Simulation summary

- Hf2NbTi2C5 (space group R3m), +0.75% biaxial strain in the (0001) plane: MACE-MPA-0 (machine-learned potential) V/N 11.5 Å^3/atom
- spinel MgGa2O4 (space group Fd-3m): DFT (PBE) V/N 10.8 Å^3/atom
- MoWN2 (space group Pmm2): DFT (PBE) V/N 10.3 Å^3/atom
- hcp Mg (space group P63/mmc), +1% biaxial strain in the (0001) plane: PET-OMAD-S (machine-learned potential) V/N 22.7 Å^3/atom [measured: unstrained Mg (P63/mmc): volume = 23.24 Å³/atom (diffraction)]
- HgCuH2O2 (space group P-4m2): DFT (PBE) V/N 11.6 Å^3/atom
- Sc2Co3Al9 (space group Cmcm): DFT (PBE) V/N 14.9 Å^3/atom
- Ga2PAs (space group P3m1), (0001) biaxial strain, ε = +1.6%: MACE-MPA-0+D3(BJ) (machine-learned potential) V/N 22.2 Å^3/atom
- In2PAs (space group P-4m2): DFT (PBE) V/N 28.0 Å^3/atom
- Cs2AgSbI6 (space group P4/mmm): PBE+D3 V/N 44.7 Å^3/atom
- ZnSnO3 (space group C2/m): PET-MAD-S 1.6 (machine-learned potential) V/N 12.2 Å^3/atom
- In2YAlN4 (space group P1): PET-OMat-S+D3(BJ) (machine-learned potential) V/N 14.7 Å^3/atom
- 3C-SiC (space group F-43m), +1% uniaxial strain along [001]: MACE-MPA-0 (machine-learned potential) V/N 10.6 Å^3/atom [measured: unstrained SiC (F-43m): volume = 10.35 Å³/atom (diffraction)]
- hexagonal CdTe, Cmc2₁ starting structure: PBEsol+D3(BJ) V/N 33.2 Å^3/atom [measured: CdTe (F-43m): volume = 34.01 Å³/atom (diffraction)]
- W3Mo5 (space group C2): EAM (force field) V/N 15.8 Å^3/atom
- PbSiCSn (space group P3m1), at p = 0.5 GPa: rev-vdW-DF2 V/N 20.8 Å^3/atom
- KScTi2O6 (space group P4/mmm): MACE-MPA-0 (machine-learned potential) V/N 11.6 Å^3/atom